| compound | symmetry | theory | volume per atom [Å3/atom] | measured |
|---|---|---|---|---|
| scandium orthoaluminate | No. 221 | MS2 | 9.5 | ScAlO3 (Pnma): volume 9.30 Å³/atom (283 K, diffraction) |
| WIr2Ga | No. 123 | PBEsol | 14.2 | - |